Simulation summary

GLLB-SC run on monoclinic MgSrBa₂Se₄ [No. 10] finished: harmonic mean of the directional hole effective masses = 0.552 mₑ
PET-MAD-S 1.6 (machine-learned potential) run on tetragonal Al₃CuAg₂Mo₂ [No. 99] finished: bulk elastic modulus = 150 GPa
r2SCAN meta-GGA run on NiAs-type AlAs [No. 194] finished: formation energy per atom = -0.31 eV per atom [measured: AlAs (F-43m): formation enthalpy -116.32 kJ/mol (298.15 K)]
HSE06 hybrid DFT run on U2BiSbTe2 [P21/m], 2 + 2 superlattice finished: average DOS within approximately ±0.4 eV of the Fermi level = 0.432 states/eV per atom, spin polarisation in the vicinity of the Fermi level = 66.57 %, largest on-site spin moment = 2.695 μB
DFT (PBEsol) run on monoclinic V₂BiInO₈ [No. 13], superlattice with a 2 + 2 repeat (remark: doubtful: two programs disagree under PBEsol) finished: extinction coefficient at 193 nm = 1.871
r2SCAN meta-GGA run on trigonal Ba₃STe₂ [No. 164] finished: harmonic mean of the directional hole effective masses = 0.510 mₑ
PET-OMat-S (machine-learned potential) run on TiNiPt2AlGa [Pmm2], 1 + 1 superlattice finished: Voigt–Reuss–Hill shear modulus = 51.18 GPa, Hill-averaged Young's modulus = 139.1 GPa, ν_VRH = 0.359, longitudinal sound velocity vl (polycrystalline) = 4.527 km s⁻¹, transverse elastic wave velocity in the polycrystal = 2.124 km s⁻¹, Debye characteristic temperature from elastic data = 292.1 K
WC run on L12 FePt3 [Pm-3m] (remark: not the ground state) finished: magnetic moment per atom = 1.07 μ_B/atom [measured: Fe0.25Pt0.75 (alloy, Fm-3m): saturation moment per atom 0.94 μB (4.2 K, magnetization)]
DFT (PBEsol) run on tetragonal ordered RbSr₀.₅Ca₀.₅As [No. 115] finished: cell volume per atom = 36.3 Å^3/atom
rev-vdW-DF2 run on trigonal ordered ZrTaSe₀.₅S₀.₅Te₃ [No. 156], superlattice with a 2 + 2 repeat finished: cell volume per atom = 26.7 Å^3/atom
r2SCAN meta-GGA run on hexagonal ordered V₂In₀.₅Ga₀.₅C [No. 187], superlattice with a 3 + 3 repeat finished: cell volume per atom = 12.5 Å^3/atom
DFT (PBEsol) run on NaAgCdSeS [P3m1], 1 + 1 superlattice finished: bulk elastic modulus = 36 GPa
r²SCAN+rVV10 run on PbSnSe2, sheet (remark: doubtful) finished: EA = 5.01 eV
DFT (PBEsol) run on rhombohedral Sn₂Pb₃Sr₃O₂ [No. 166], superlattice with a 1 + 1 repeat finished: average DOS within approximately ±0.4 eV of the Fermi level = 0.311 states/eV per atom, Voigt–Reuss–Hill shear modulus = 27.26 GPa, Hill-averaged Young's modulus = 69.71 GPa, ν_VRH = 0.279, longitudinal sound velocity vl (polycrystalline) = 3.450 km s⁻¹, transverse elastic wave velocity in the polycrystal = 1.912 km s⁻¹
PET-OMat-S (machine-learned potential) run on Ni2PdPtSi2 [P21/m], 2 + 2 superlattice finished: formation energy per atom = -0.66 eV per atom
mBEEF run on tetragonal PbSnIr [No. 129], superlattice with a 1 + 1 repeat finished: average DOS within approximately ±0.4 eV of the Fermi level = 0.413 states/eV per atom
r²SCAN+rVV10 run on monoclinic ordered Hf₀.₅Ti₀.₅Se₀.₅Te₁.₅ [No. 6] finished: average DOS within approximately ±0.4 eV of the Fermi level = 0.361 states/eV per atom
N12 run on trigonal RuPd [No. 164], superlattice with a 2 + 2 repeat finished: cell volume per atom = 14.1 Å^3/atom
r2SCAN meta-GGA run on hexagonal ordered Ba₀.₅Sr₀.₅O [No. 187], superlattice with a 3 + 3 repeat finished: bulk elastic modulus = 82 GPa
DFT (PBEsol) run on tetragonal AgRuMg₂ [No. 123] finished: average DOS within approximately ±0.4 eV of the Fermi level = 0.532 states/eV per atom, Voigt–Reuss–Hill shear modulus = 54.32 GPa, Hill-averaged Young's modulus = 138.8 GPa, single-crystal elastic constant C11 = 172.4 GPa, single-crystal elastic constant C12 = 60.21 GPa, single-crystal elastic constant C13 = 84.03 GPa
WC run on hexagonal ordered TiIrSi₀.₅Ge₀.₅ [No. 187] finished: average DOS within approximately ±0.4 eV of the Fermi level = 0.667 states/eV per atom
r2SCAN meta-GGA run on rhombohedral CdAgCuAuSc₄ [No. 160], superlattice with a 1 + 1 repeat finished: formation energy per atom = -0.44 eV per atom
DFT (PBEsol) run on rocksalt TiN finished: cell volume per atom = 9.3 Å^3/atom [measured: volume 9.51 Å³/atom (diffraction)]
r2SCAN meta-GGA run on trigonal InScTe₂ [No. 164], superlattice with a 3 + 3 repeat finished: cell volume per atom = 30.6 Å^3/atom
PET-MAD-S 1.6 (machine-learned potential) run on tetragonal GaOs₄ [No. 87] finished: cell volume per atom = 14.0 Å^3/atom
rVV10 run on trigonal PdTe₂ [No. 164] finished: average DOS within approximately ±0.4 eV of the Fermi level = 0.532 states/eV per atom, Voigt–Reuss–Hill shear modulus = 21.79 GPa, Hill-averaged Young's modulus = 57.84 GPa, single-crystal elastic constant C11 = 105.2 GPa, single-crystal elastic constant C12 = 44.37 GPa, single-crystal elastic constant C13 = 38.43 GPa
DFT (PBEsol) run on orthorhombic Ti₃Sb [No. 63] finished: reflectance (589 nm) = 55.74 %, n(589 nm) = 2.939, extinction coefficient at 589 nm = 3.323, n(193 nm) = 1.609, extinction coefficient at 193 nm = 2.395
rigid-ion Morse (force field) run on SrGeO3 [Pm-3m] finished: cell volume per atom = 11.2 Å^3/atom [measured: SrGeO3 (C2/c): volume 15.91 Å³/atom (293 K, diffraction)]
r2SCAN meta-GGA run on Lu2SbAs [R-3m] finished: formation energy per atom = -1.44 eV per atom
DFT-LDA run on tetragonal Ni₂Mn₂Pt [No. 83], superlattice with a 1 + 1 repeat (remark: doubtful: it includes the strain energy of another functional's geometry) finished: formation energy per atom = 0.06 eV per atom
r2SCAN meta-GGA run on hexagonal BiCuBa [No. 194] finished: cell volume per atom = 30.9 Å^3/atom [measured: volume 30.43 Å³/atom (diffraction)]
MACE-MPA-0 (machine-learned potential) run on monoclinic GaAlAu₂Ba [No. 11], superlattice with a 2 + 2 repeat finished: bulk elastic modulus = 58 GPa